Crystal  Symmetry  Case  Theory  Remark  Result  experimental value
α-quartz beryllium difluoride  P3121  -  PBEsol  doubtful  lattice constant a 4.744 Å  a = 4.739, c = 5.188 Å (single crystal, 100 K, single-crystal X-ray diffraction)
K2S  Fm-3m  +2% uniaxial strain along [111]  PBEsol  -  lattice constant a 7.364 Å; density 1.835 g/cm³; mean distance to the nearest neighbour 3.176 Å; shortest distance from K to its first shell of neighbours 3.176 Å; longest distance from K to its first shell of neighbours 3.227 Å; mean transverse strain -0.596 %  unstrained K2S (C1 (antifluorite), Fm-3m): density 1.805 g/cm³; unstrained K2S (fluorite, Fm-3m): a = 7.39 Å (X-ray diffraction)